At the PET-MAD-S 1.6 (machine-learned potential) level, Nb1 Ta1 W6 (P4/mmm) shows a G_Hill of 104.9 GPa, a modulus of elasticity (Hill average) of 269.2 GPa, an elastic stiffness coefficient c11 of 346.7 GPa, an elastic stiffness coefficient c12 of 134.5 GPa, an elastic stiffness coefficient c13 of 138.7 GPa and an elastic stiffness coefficient c33 of 342.7 GPa.

At the DFT-PBEsol level, B2 Ca1 S4 (Cccm) shows a G_Hill of 33.58 GPa, a modulus of elasticity (Hill average) of 83.25 GPa, a ν (Hill average) of 0.239, a speed of sound (longitudinal, polycrystalline) of 6.149 km s⁻¹ and a polycrystalline shear wave velocity of 3.599 km s⁻¹.

According to PET-OMAD-S (machine-learned potential), kesterite-type MgCu2SnSe4 has a G_Hill of 19.23 GPa, a modulus of elasticity (Hill average) of 51.94 GPa, an elastic stiffness coefficient c11 of 72.11 GPa, an elastic stiffness coefficient c12 of 49.75 GPa, an elastic stiffness coefficient c13 of 50.70 GPa and an elastic stiffness coefficient c33 of 73.62 GPa.

According to rev-vdW-DF2, sodium hydrogen selenide (Ama2) has a G_Hill of 4.12 GPa, a modulus of elasticity (Hill average) of 10.85 GPa, a highest Γ-point phonon frequency of the simulation cell of 2238 1/cm, a median optical transition energy E_med of 6.371 eV, an energy per atom referenced to the P4/nmm structure of -19.18 meV/atom and a ν (Hill average) of 0.317.

According to MACE-MPA-0 (machine-learned potential), Co3 Mn3 Ni2 Pt2 (P4mm) has a G_Hill of 56.69 GPa, a modulus of elasticity (Hill average) of 153.2 GPa, an elastic stiffness coefficient c11 of 237.6 GPa, an elastic stiffness coefficient c12 of 108.7 GPa, an elastic stiffness coefficient c13 of 167.3 GPa and an elastic stiffness coefficient c33 of 181.2 GPa.

According to PET-OMat-S (machine-learned potential), Pb5 S4 Se1 (I4/m) has a G_Hill of 25.08 GPa, a modulus of elasticity (Hill average) of 64.25 GPa, an elastic stiffness coefficient c11 of 104.9 GPa, an elastic stiffness coefficient c12 of 27.95 GPa, an elastic stiffness coefficient c13 of 14.12 GPa and an elastic stiffness coefficient c33 of 118.3 GPa.

According to DFT (LDA), cubic potassium tantalate has a G_Hill of 133.8 GPa, a modulus of elasticity (Hill average) of 333.4 GPa, an elastic stiffness coefficient c11 of 491.1 GPa, an elastic stiffness coefficient c12 of 82.11 GPa and an elastic stiffness coefficient c44 of 100.1 GPa. As measured, it has a shear modulus of 124 GPa, a Young's modulus of 316 GPa, a C11 of 393.6 GPa, a C12 of 103 GPa (cubic, single crystal, 298 K) and a C44 of 109 GPa (at room temperature).

At the PET-OMat-S (machine-learned potential) level, Co1 O1 Y3 (P4/mbm) shows a G_Hill of 42.07 GPa, a modulus of elasticity (Hill average) of 105.9 GPa, an elastic stiffness coefficient c11 of 135.1 GPa, an elastic stiffness coefficient c12 of 32.34 GPa, an elastic stiffness coefficient c13 of 50.94 GPa and an elastic stiffness coefficient c33 of 119.2 GPa.

According to MACE-MPA-0 (machine-learned potential), Al2 B1 C1 Nb4 (P312) has a G_Hill of 82.06 GPa, a modulus of elasticity (Hill average) of 208.0 GPa, an elastic stiffness coefficient c11 of 251.2 GPa, an elastic stiffness coefficient c12 of 115.9 GPa, an elastic stiffness coefficient c13 of 93.33 GPa and an elastic stiffness coefficient c33 of 237.9 GPa.

According to PET-MAD-S 1.6 (machine-learned potential), Mg3CuTi4N8 (P1) has a G_Hill of 81.72 GPa, a modulus of elasticity (Hill average) of 210.3 GPa, a ν (Hill average) of 0.287, a speed of sound (longitudinal, polycrystalline) of 8.224 km s⁻¹, a polycrystalline shear wave velocity of 4.495 km s⁻¹ and a Debye temperature from elastic constants of 665.3 K.

At the EAM (force field) level, Au3 Co1 Ni12 (P4/mmm) shows a G_Hill of 55.85 GPa, a modulus of elasticity (Hill average) of 149.6 GPa, an elastic stiffness coefficient c11 of 201.1 GPa, an elastic stiffness coefficient c12 of 134.7 GPa, an elastic stiffness coefficient c13 of 133.7 GPa and an elastic stiffness coefficient c33 of 189.2 GPa.

At the EAM (force field) level, Au4 Cu3 (I4/mmm) (remark: doubtful: it relaxed to a cell whose proportions differ from the given one's by over 8%) shows a G_Hill of 32.74 GPa, a modulus of elasticity (Hill average) of 91.34 GPa, an elastic stiffness coefficient c11 of 187.4 GPa, an elastic stiffness coefficient c12 of 113.4 GPa, an elastic stiffness coefficient c13 of 137.9 GPa and an elastic stiffness coefficient c33 of 152.0 GPa.

According to MACE-MPA-0+D3(BJ) (machine-learned potential), Ga4 S3 Se1 (C2/m) (C2/m ordering, 50% unlike pairs) has a G_Hill of 22.66 GPa, a modulus of elasticity (Hill average) of 56.56 GPa, a highest Γ-point phonon frequency of the simulation cell of 342.5 1/cm, a ΔE vs. Cm order of -3.260 meV/atom and a ν (Hill average) of 0.248.

At the PET-MAD-S 1.6 (machine-learned potential) level, In1 K1 Mo2 O8 (P-3m1) shows a G_Hill of 16.48 GPa, a modulus of elasticity (Hill average) of 43.16 GPa, an elastic stiffness coefficient c11 of 84.64 GPa, an elastic stiffness coefficient c12 of 40.55 GPa, an elastic stiffness coefficient c13 of 19.07 GPa and an elastic stiffness coefficient c33 of 42.92 GPa.

At the DFT (r2SCAN) level, Bi1 P3 Sc4 (Pm-3m) shows a G_Hill of 57.15 GPa, a modulus of elasticity (Hill average) of 141.3 GPa, an elastic stiffness coefficient c11 of 199.9 GPa, an elastic stiffness coefficient c12 of 33.97 GPa, an elastic stiffness coefficient c44 of 44.35 GPa and a ν (Hill average) of 0.236.

According to PET-MAD-S 1.6 (machine-learned potential), NaZnP (P-6m2) has a G_Hill of 24.49 GPa, a modulus of elasticity (Hill average) of 61.79 GPa, an elastic stiffness coefficient c11 of 150.9 GPa, an elastic stiffness coefficient c12 of 48.66 GPa, an elastic stiffness coefficient c13 of 3.42 GPa and an elastic stiffness coefficient c33 of 50.11 GPa.

According to PET-OMat-S (machine-learned potential), Cr1 Ni9 Sc2 (P4/mmm) has a G_Hill of 78.73 GPa, a modulus of elasticity (Hill average) of 202.4 GPa, an elastic stiffness coefficient c11 of 229.2 GPa, an elastic stiffness coefficient c12 of 118.5 GPa, an elastic stiffness coefficient c13 of 122.6 GPa and an elastic stiffness coefficient c33 of 227.9 GPa.

According to PET-MAD-S 1.6 (machine-learned potential), Ba1 Pd1 Sn2 (Cmcm) has a G_Hill of 24.50 GPa, a modulus of elasticity (Hill average) of 63.80 GPa, a ν (Hill average) of 0.302, a speed of sound (longitudinal, polycrystalline) of 3.494 km s⁻¹, a polycrystalline shear wave velocity of 1.860 km s⁻¹ and a Debye temperature from elastic constants of 203.2 K.

At the EAM (force field) level, PdFe4 (C2/m) shows a G_Hill of 72.47 GPa, a modulus of elasticity (Hill average) of 191.7 GPa, a ν (Hill average) of 0.322, a speed of sound (longitudinal, polycrystalline) of 5.531 km s⁻¹, a polycrystalline shear wave velocity of 2.832 km s⁻¹ and a Debye temperature from elastic constants of 411.1 K.

According to DFT (r2SCAN), Bi2 Ca1 O4 (Fd-3m) has a G_Hill of 32.11 GPa, a modulus of elasticity (Hill average) of 87.50 GPa, an elastic stiffness coefficient c11 of 139.2 GPa, an elastic stiffness coefficient c12 of 89.74 GPa and an elastic stiffness coefficient c44 of 38.26 GPa.

According to MACE-MPA-0 (machine-learned potential), Hf1 Mg1 O1 Sc2 (P4/mmm) has a G_Hill of 54.13 GPa, a modulus of elasticity (Hill average) of 137.3 GPa, an elastic stiffness coefficient c11 of 134.7 GPa, an elastic stiffness coefficient c12 of 69.42 GPa, an elastic stiffness coefficient c13 of 77.72 GPa and an elastic stiffness coefficient c33 of 179.9 GPa.

At the MACE-MPA-0 (machine-learned potential) level, Mo1 Ni1 Sb2 (P63/mmc) shows a G_Hill of 66.94 GPa, a modulus of elasticity (Hill average) of 172.5 GPa, an elastic stiffness coefficient c11 of 192.0 GPa, an elastic stiffness coefficient c12 of 96.78 GPa, an elastic stiffness coefficient c13 of 105.6 GPa and an elastic stiffness coefficient c33 of 230.9 GPa.

According to SevenNet-l3i5 (machine-learned potential), Re3P (I-4) has a G_Hill of 29.33 GPa, a modulus of elasticity (Hill average) of 84.82 GPa, an elastic stiffness coefficient c11 of 342.5 GPa, an elastic stiffness coefficient c12 of 219.3 GPa, an elastic stiffness coefficient c13 of 234.1 GPa and an elastic stiffness coefficient c33 of 304.6 GPa.

According to SevenNet-l3i5 (machine-learned potential), LuFe2CoC (P4/mmm) (on the lattice of ScFe2CoC) has a G_Hill of 66.85 GPa, a modulus of elasticity (Hill average) of 182.2 GPa, an elastic stiffness coefficient c11 of 357.9 GPa, an elastic stiffness coefficient c12 of 119.4 GPa, an elastic stiffness coefficient c13 of 165.1 GPa and an elastic stiffness coefficient c33 of 392.1 GPa.

According to MACE-MPA-0 (machine-learned potential), Au1 O6 Sb3 (P2/m) has a G_Hill of 24.92 GPa, a modulus of elasticity (Hill average) of 67.85 GPa, a ν (Hill average) of 0.361, a speed of sound (longitudinal, polycrystalline) of 4.052 km s⁻¹, a polycrystalline shear wave velocity of 1.888 km s⁻¹ and a Debye temperature from elastic constants of 253.2 K.

According to SOGGA11, InAl3AsSb3 (Pmm2) has a G_Hill of 18.29 GPa, a modulus of elasticity (Hill average) of 49.45 GPa, a ν (Hill average) of 0.352, a H_V (empirical estimate) of 2.761 GPa and a speed of sound (longitudinal, polycrystalline) of 4.197 km s⁻¹.

According to MACE-MPA-0 (machine-learned potential), Co2 Fe2 Ni2 Pt1 (C2/m) has a G_Hill of 85.58 GPa, a modulus of elasticity (Hill average) of 224.2 GPa, a ν (Hill average) of 0.310, a speed of sound (longitudinal, polycrystalline) of 5.402 km s⁻¹, a polycrystalline shear wave velocity of 2.834 km s⁻¹ and a Debye temperature from elastic constants of 411.4 K.

According to SevenNet-0 (machine-learned potential), Cr1 Mg2 N4 Ta1 (P2/m) has a G_Hill of 76.24 GPa, a modulus of elasticity (Hill average) of 202.0 GPa, a ν (Hill average) of 0.325, a speed of sound (longitudinal, polycrystalline) of 6.604 km s⁻¹, a polycrystalline shear wave velocity of 3.364 km s⁻¹ and a Debye temperature from elastic constants of 514.1 K.

At the PET-MAD-S 1.6 (machine-learned potential) level, RbKP6 (P4/mcc) shows a G_Hill of 6.18 GPa, a modulus of elasticity (Hill average) of 14.98 GPa, a highest Γ-point phonon frequency of the simulation cell of 836.0 1/cm, a ΔE vs. I422 order of -1.720 meV/atom, a ν (Hill average) of 0.212 and a speed of sound (longitudinal, polycrystalline) of 2.926 km s⁻¹.

At the PET-MAD-S 1.6 (machine-learned potential) level, Au2 Sc1 Sn2 Y1 (P3m1) shows a G_Hill of 41.88 GPa, a modulus of elasticity (Hill average) of 107.4 GPa, an elastic stiffness coefficient c11 of 155.4 GPa, an elastic stiffness coefficient c12 of 87.95 GPa, an elastic stiffness coefficient c13 of 39.98 GPa and an elastic stiffness coefficient c33 of 116.7 GPa.

According to DFT (r2SCAN), CdZn5S5Se (P3m1) has a G_Hill of 30.20 GPa, a modulus of elasticity (Hill average) of 79.55 GPa, an elastic stiffness coefficient c11 of 113.1 GPa, an elastic stiffness coefficient c12 of 53.95 GPa and an elastic stiffness coefficient c13 of 43.92 GPa.

At the MACE-MPA-0 (machine-learned potential) level, Al2 Ge1 Mg1 O6 (R3) shows a G_Hill of 117.0 GPa, a modulus of elasticity (Hill average) of 293.4 GPa, an elastic stiffness coefficient c11 of 380.7 GPa, an elastic stiffness coefficient c12 of 143.9 GPa, an elastic stiffness coefficient c13 of 93.52 GPa and an elastic stiffness coefficient c33 of 371.4 GPa.